DFT results

TlBi2 (P6/mmm, hexagonal) by PBE => θD^el 116.0 K; vs experimental value: Debye temperature = 104 K (hexagonal AlB2-type, ceramic, calorimetric, relaxation calorimetry)
ordered InGa0.5Al0.5S3 (P-6m2, hexagonal) by PBEsol => θD^el 327.1 K
CuMgS2 (P-4m2, tetragonal) by LDA => θD^el 204.7 K
Ga4Al3N4As3 (Cm) by MACE-MPA-0 (machine-learned potential) (remark: doubtful: it relaxed to a cell whose proportions differ from the given one's by over 8%) => θD^el 398.7 K
B2Al2P3As (Amm2) by PET-OMAD-S+D3(BJ) (machine-learned potential) => θD^el 557.0 K
In2AlP3 (I-4m2, tetragonal) by PBEsol => θD^el 343.1 K
Cd6S5Se (P3m1, trigonal) by PBE => θD^el 211.7 K
BiGaO3 (Imma, orthorhombic) by SevenNet-l3i5 (machine-learned potential) => θD^el 367.1 K
ordered Mg0.5Zn0.5SiO3 (R3, rhombohedral) by r2SCAN => θD^el 789.8 K
cubic CrN by LDA (remark: not the ground state) => θD^el 687.2 K
InGaNAs (Pmm2, orthorhombic) by MACE-MPA-0 (machine-learned potential) (remark: doubtful: it relaxed to a cell whose proportions differ from the given one's by over 8%) => θD^el 239.5 K
SnGe (P63/mmc) by PET-OMat-S (machine-learned potential) => θD^el 153.3 K
Zr3Si3N8 (R3, rhombohedral) by PBEsol => θD^el 571.1 K
SnGe2C3 (Imm2, orthorhombic) by PET-MAD-S 1.6 (machine-learned potential) => θD^el 622.2 K
TiSiC2 (P3m1) by LDA => θD^el 684.9 K
InGa2N2As (Cm) by PET-MAD-S 1.6 (machine-learned potential) => θD^el 400.1 K